thiospinel CoNi2S4 (Fd-3m): theory against experiment

### Lattice constant a
| source | value | notes |
|---|---|---|
| experiment | 9.424 Å | X-ray and neutron powder diffraction |
| DFT-PBE | 9.397 Å | calculated |

### Band gap
| source | value | notes |
|---|---|---|
| experiment | 0 eV | spinel, metallic, no gap |
| DFT-HSE06 | 0.00 eV | calculated |
| DFT-PBE | 0.00 eV | calculated |
| DFT-r2SCAN | 0.00 eV | calculated |